- wurtzite MgTe in P63mc: HSE06@PBE computed E_g 3.1 eV; vs expt.: band gap = 3.49 eV (β, wurtzite, direct)
- lonsdaleite Si, (10-10)-oriented surface, 16.6-Å-thick slab passivated with hydrogen: PBE CBM depth below vacuum 3.7 eV
- Sr2ZrTiO6 in #87, (100)-oriented surface, film thickness 5.6 Å: PBEsol CBM depth below vacuum 1.8 eV
- InP, (110)-cut slab, thickness t ≈ 10 Å: PBE computed E_g 0.0 eV
- ZrTaO4 in #109: PBEsol N(E) within ~0.4 eV of E_F 0.432 states/eV per atom
- TiNbRu4Al2 in #166: r²SCAN N(E) within ~0.2 eV of E_F 0.531 states/eV per atom
- matlockite-type SrFCl in P4/nmm, (100) surface, 10.4 Å film: r2SCAN+D3(BJ)-ATM+SOC (remark: doubtful: it includes the strain energy of another functional's geometry) γ_surf 0.7 J/m^2
- Ga3Al3As5Sb in #156, substitutional germanium impurity at the gallium site (Ge_{Ga}) (site 3 of 3), doped with 11.1% germanium: HSEsol (remark: doubtful) net spin magnetisation per cell 0.489 μ_B, largest single-site spin moment (m_max) 0.051 μ_B
- Ge3Si in #186, (10-10)-oriented surface, 6.9-Å-thick slab passivated with hydrogen: LDA computed E_g 1.1 eV
- LaAlSi in I41md, neutral Si-on-Al antisite, 30-atom cell, from the pure elements: MS2 (remark: doubtful: it includes the strain energy of another functional's geometry) E_form 0.6 eV
- zabuyelite (Li2CO3) in #15, (001)-oriented surface, film thickness 11.5 Å: PET-OMat-S (machine-learned potential) γ_surf 0.2 J/m^2
- SiO2 in #141, (100)-oriented surface, film thickness 3.5 Å: r2SCAN+rVV10 ionization potential 8.4 eV; vs expt.: SiO2 (amorphous): ionisation energy = 9.4 eV
- YGaSc3InN6 in #8: LAK (remark: doubtful: it includes the strain energy of another functional's geometry) formation energy per atom -1.3 eV/atom
- B4P3N in #215, substitutional oxygen impurity at the phosphorus site (O_{P}), 1 out of 12: PBE a 4.308 Å, mean distance between the dopant and its 4 nearest neighbours 1.886 Å, volumetric strain based on volume per atom -2.137 %
- PbBi2SnO6 in #146, substitutional lanthanum impurity at the bismuth site (La_{Bi}) (site 2 of 2), 1 out of 8: WC (remark: doubtful: it includes the strain energy of another functional's geometry) substitution energy E_sub -5.6 eV
- Mg3Zn2O5 in #166, substitutional bromine impurity at the oxygen site (Br_{O}) (site 1 of 3), 1 out of 20: PBE a 3.086 Å, unit cell dimension c 38.04 Å, mean distance between the dopant and its 6 nearest neighbours 2.467 Å, volumetric strain based on volume per atom 6.341 %
- CsSrCl3 in #63, (110)-oriented surface, film thickness 8.3 Å: PBE+D3 ionization potential 6.6 eV
- Co3Ni2Si10 in #12, neutral silicon vacancy (V_{Si}) (site 1 of 5), pure-element reservoirs, 45-atom supercell: PBEsol E_form 2.6 eV
- NbVO5 in #9: r²SCAN (remark: doubtful: it includes the strain energy of another functional's geometry) formation energy per atom -2.7 eV/atom
- alpha-MoGe2, (100)-oriented surface, film thickness 12.6 Å: PBE computed E_g 0.0 eV; vs expt.: bulk MoGe2 (phase not stated): band gap = 0 eV (metallic, no gap)
- CsCl-type SiCo in Pm-3m, (110) surface, 5.9 Å film: PBE spin polarization around the Fermi energy -4.11 %
- AlB5N6 in #8, neutral nitrogen vacancy (V_{N}) (site 6 of 6), pure-element reservoirs, 36-atom supercell: LDA (remark: doubtful: it includes the strain energy of another functional's geometry) E_form 7.2 eV
- Ti2BC in P21/m, (100) surface, 4.4 Å film: PBE N(E) within ~0.2 eV of E_F 0.520 states/eV per atom
- SnO2 in #152, (0001)-oriented surface, film thickness 10.4 Å: HSE06@PBE computed minimum direct energy gap 3.399 eV; vs expt.: bulk SnO2 (P42/mnm): band gap = 3.6 eV (300 K, optical)
- MgGeO3 in #12: PBEsol formation energy per atom -2.2 eV/atom; vs expt.: MgGeO3 (phase not stated): formation enthalpy = -1208.3 kJ/mol (298 K)
- InGa2P3 in #36, (110)-oriented surface, film thickness 7.7 Å: LDA ionization potential 5.7 eV
- fluorite CaF2: PBEsol a 5.426 Å; vs expt.: a = 5.463 Å (fluorite type)
- Si3C in #160, substitutional boron impurity at the carbon site (B_{C}), doped with 11.1% boron: PBEsol N(E) within ~0.4 eV of E_F 0.212 states/eV per atom
- Ga2O3, (0001) film, about 9 Å thick: HSE06@PBE ionization potential 8.2 eV
- wurtzite AlAs in P63mc, Si substituting for As, 1 in 24: LDA (remark: doubtful: it includes the strain energy of another functional's geometry) substitution energy E_sub 2.2 eV
- MoSi3C4 in #215: PBEsol (remark: not the ground state; doubtful: it includes the strain energy of another functional's geometry) formation energy per atom 0.2 eV/atom
- CsCl in #65, substitutional sulfur impurity at the chlorine site (S_{Cl}), doped with 12.5% sulfur and biaxially strained by -3% in the (110) plane: PBE computed largest energy gap near the Fermi level 3.650 eV, computed HOMO-LUMO energy gap ΔE_HL 0.160 eV; vs expt.: undoped CsCl (Pm-3m): band gap = 8.3 eV